Simulation summary

At the r²SCAN level, Ni3GaAl (C2/m) shows a volume of 11.5 Å³/atom.

According to r²SCAN, ScGeNbO6 (Pbcn) has a volume of 10.8 Å³/atom.

According to r²SCAN, Ti2Ba3O7 (Fmm2) has a volume of 14.4 Å³/atom.

At the r²SCAN level, Sc2YNdO6 (I-4m2) shows a volume of 15.6 Å³/atom.

According to r²SCAN, Co6B (Pbcm) has a density of 8.71 g/cm³, an energy above competing phases of 67 meV/atom, a cohesive energy of 4.95 eV/atom and a states at Fermi level of 0.74 per eV per atom.

According to GGA-PBEsol, a BeFe4V2Si(101) slab (P4/mmm) (spin-paired calculation) has a surface energy of 3.73 J/m2.

According to GGA-PBEsol, Nb2RuSr2KO9 (P2/m) has a shear modulus of 99 GPa and a Young's modulus of 253 GPa.

According to r²SCAN, W4Ge3 (P4/mmm) has a volume of 15.3 Å³/atom.

At the r²SCAN level, Fe6SrSb (C2/m) shows a volume of 17.6 Å³/atom.

At the r2SCAN+rVV10 level, MnZrSe3 (P21/m) shows a formation energy of -1.31 eV/atom.

According to r²SCAN, Mn3Ti3Si2As (P-62m) has a formation energy of -0.69 eV/atom.

According to r2SCAN+rVV10, a SnTl4S4(20-3) slab (C2/m) has a surface energy of 0.28 J/m2.

At the HSE level, DyK3F6 (R3m) (remark: 4f levels left out) shows a theoretical least direct gap of 5.91 eV and a theoretical band gap with spin-orbit coupling of 5.91 eV.

According to G0W0@HSE06 with spin-orbit coupling, 1T-HfTe2 (P-3m1) has an inversion energy by G0W0 (negative if inverted) of 0.65 eV and a margin of the class by G0W0 of 0.65 eV.

At the r²SCAN level, AlCo2Ge (Fm-3m) shows a shear modulus of 97 GPa and a Young's modulus of 249 GPa.

According to r²SCAN, SnRu3Mn2 (P-3m1) has a shear modulus of 105 GPa and a Young's modulus of 268 GPa.

According to r²SCAN, Ta2NbO8 (C2/m) has a volume of 13.3 Å³/atom.

According to r²SCAN, Pd3Ge2O5 (Cm) has a volume of 11.2 Å³/atom.

At the GGA-PBEsol level, a Mn2Ti4Sc(101) slab (I4/mmm) shows a surface energy of 1.93 J/m2.

According to r²SCAN, Sc2WCoOs4B2 (P4/mbm) (remark: the magnetic order is undecided) has a net magnetic moment of 0.00 μB/atom.

As measured, SnSb2Te4 (R-3m) has a volume of 31.94 Å³/atom (diffraction). According to r2SCAN+rVV10, SnSb2Te4 (R-3m) has a volume of 32.5 Å³/atom.

At the r²SCAN level, SnPbAgSbTe4 (Pmmm) shows a formation energy of -0.18 eV/atom.

According to r²SCAN, the (211) surface of TiWMn2 (Fm-3m) (no spin) has a surface energy of 3.63 J/m2.

According to HSE, BeNO3F (I2_12_12_1) has a theoretical least direct gap of 5.76 eV.

According to r2SCAN+DMFT at 600 K with a fixed double counting, Co4LuGe2 (P4_2/mnm) (double counting: fixed, bands: r2scan, kelvin: 600) has a magnetic ions' share of the states at the poorer edge of the gap by DMFT, taken as 0 if there is no gap or a wide band sets it of 0.00 %.

At the r²SCAN level, Zn5N3 (P6_3/mmc) shows a density of 5.80 g/cm³, an energy above competing phases of 136 meV/atom, a cohesive energy of 2.61 eV/atom and a states at Fermi level of 0.29 per eV per atom.

According to the learned potential PET-MAD, at its own relaxed structure and not DFT's, Al2SiC2 (P3m1) has a volume in a learned potential, at its own relaxed structure of 11.94 Å³ per atom, a formation energy in a learned potential, at its own relaxed structures of -0.127 eV per atom and an energy above rivals in a learned potential, at its own relaxed structures of 86 meV per atom.

At the r2SCAN+rVV10 level, CoRuWTe6 (P-1) shows a density of 8.50 g/cm³, an energy above competing phases of 38 meV/atom, a cohesive energy of 4.10 eV/atom and a states at Fermi level of 0.18 per eV per atom.

According to r²SCAN, WIn4O5 (I4) has a formation energy of -1.44 eV/atom.

According to the RPA on the spins' coupling (on r2SCAN+U's orbitals), Fe9F31 (R3) has a lead of parallel spins by the RPA of -100 meV per magnetic atom.

At the r²SCAN level, PdAgF3 (R-3c) shows a largest atomic moment of 1.30 μB, a magnetisation of 0.00 T and a lead of parallel spins over the best other order of -181 meV per magnetic atom.

According to r²SCAN, an AuSrAs(11-24) slab (P6_3/mmc) has an ionization energy of 3.62 eV.